DFT results

CrGeTe2 [Pnnm], (100) facet, 10.2 Å slab by GGA-PBE => workfunction 4.5 eV
CaF2-type NiSi2, (111) facet, 15.6 Å slab by GGA-PBEsol => workfunction 4.6 eV [lab value: NiSi2 (Fm-3m): work function 5.03 eV]
Ta2BP, (11-20)-oriented film, about 8 Å thick, orientation given in the ordered crystal's axes, with gallium in place of the outermost boron by WC => workfunction 4.8 eV
ordered HfSnSe2.5S1.5, nanosheet by GGA-PBEsol => workfunction 6.1 eV
Mg2ZnO3 [P-3m1], (10-10) facet, 10.3 Å slab by GGA-PBEsol => workfunction 4.0 eV
211 MAX phase Nb2AlC, (10-10) facet, 10.8 Å slab by GGA-PBE => workfunction 4.0 eV
RhSi [P21/c], (010) facet, 4.6 Å slab by GGA-PBE => workfunction 5.0 eV
LaFeSi [P4/nmm], (100) facet, 4.0 Å slab by vdW-DF-C09 => workfunction 2.6 eV [lab value: LaFeSi (P4/nmm): work function 3.2 eV (powder)]
RuVO4 [Cmmm], (100) facet, 6.5 Å slab by GGA-PBEsol => workfunction 5.2 eV
NiAg, (110)-oriented film, ~8 Å thick, outermost Ag replaced by Li by GGA-PBEsol => workfunction 3.4 eV
CuAl2S4, neutral aluminum-site vacancy (4-fold site) in a sheet, supercell of 28 atoms by PBE+D3 (remark: doubtful) => workfunction 6.3 eV
NbP [I41md], (110) facet, 7.0 Å slab by GGA-PBEsol => workfunction 4.0 eV
MgSiN2 [R-3m], (10-10) surface, 4.9 Å film by GGA-PBEsol => workfunction 2.9 eV
orthorhombic FeB4, (010) facet, 10.5 Å slab by DFT-LDA (remark: doubtful) => workfunction 6.1 eV
NiCu4, (001)-oriented film, around 11 Å thick, {311} surface in the parent cubic setting, substitutional Fe on the outermost Cu sites by BLYP => workfunction 3.4 eV
NbWSi4 [C2/m], (100) facet, 16.1 Å slab by GGA-PBEsol => workfunction 4.3 eV